α-Na2IrO3: calculated and measured properties

Bulk modulus: calculated: DFT (r2SCAN) 108 GPa | expt.: 100.6 GPa (single crystal, Murnaghan refit); 89.9 GPa (single crystal, high-pressure single-crystal X-ray diffraction)
Band gap: calculated: DFT (PBE) 0.00 eV; BLYP 0.00 eV; DFT (LDA) 0.00 eV; PBE+D3 0.00 eV; SCAN 0.00 eV; PBE0 1.84 eV; revPBE+D3 0.00 eV; HSE06+D3 1.10 eV; revTPSS 0.00 eV; DFT (PBEsol) 0.00 eV; optB86b-vdW 0.00 eV; hybrid DFT (HSE06) 0.00 eV; DFT (r2SCAN) 0.00 eV; RPBE 0.00 eV | expt.: 0.34 eV (monoclinic layered honeycomb, single crystal, 130 K, angle-integrated photoemission with in-situ potassium deposition); 0.42 eV (Mott gap, approximate)